Calculated properties

Li2SiN2 (I-42d) by r²SCAN+rVV10 -> volume 9.0 Å³/atom
Rb2PdI6 (I4/mmm) by r²SCAN+rVV10 -> volume 38.7 Å³/atom; vs experimental value: Rb2PdI6 (Fm-3m): volume = 38.87 Å³/atom (diffraction)
zincblende GaAs by HSE06 -> volume 22.9 Å³/atom; vs experimental value: volume = 22.59 Å³/atom (diffraction)
MgH2 (C2/m) by HSE06 -> volume 14.4 Å³/atom; vs experimental value: MgH2 (P42/mnm): volume = 10.27 Å³/atom (diffraction)
AlHS2 (P21) by r2SCAN -> volume 20.1 Å³/atom
L12 MgAg3 (Pm-3m) by r2SCAN -> volume 17.5 Å³/atom; vs experimental value: volume = 17.34 Å³/atom (diffraction)
Sc2CP (P63/mmc) by r2SCAN -> volume 15.6 Å³/atom
La2SiO4Se (Pbcm) by HSE06 -> volume 16.1 Å³/atom
Cs2HI3Cl2 (C2/m) by vdW-DF-cx -> volume 37.4 Å³/atom
FrUNbO6 (P41) by r2SCAN -> volume 17.9 Å³/atom
LaScH6 (R-3) by r²SCANh -> volume 9.8 Å³/atom
In6Te5Se4 (P31m) by PBE -> volume 34.0 Å³/atom
Sc2BN (Cmcm) by r2SCAN -> volume 12.4 Å³/atom
Tl2Ba2O3 (R-3m) by r2SCAN -> volume 22.1 Å³/atom
Sc3AlCl3 (Pm-3m) by r²SCAN+rVV10 -> volume 21.5 Å³/atom
Li2HgS2 (P-4m2) by r²SCAN+rVV10 -> volume 19.4 Å³/atom
AgRhS2 (R-3m) by r2SCAN -> volume 19.3 Å³/atom
K3TlF4 (I4/mmm) by r2SCAN -> volume 19.7 Å³/atom
LiPt3 (P-6m2) by r2SCAN -> volume 14.6 Å³/atom
RbGaO2 (Pna21) by r2SCAN -> volume 16.4 Å³/atom
KAl(SeO4)2 (P-3) by r2SCAN -> volume 14.1 Å³/atom
MgVPt (F-43m) by PBE -> volume 18.8 Å³/atom
GeF2 (P212121) by r²SCAN+rVV10 -> volume 15.2 Å³/atom; vs experimental value: volume = 16.73 Å³/atom (diffraction)
Li2PtH6 (Fm-3m) by r2SCAN -> volume 8.3 Å³/atom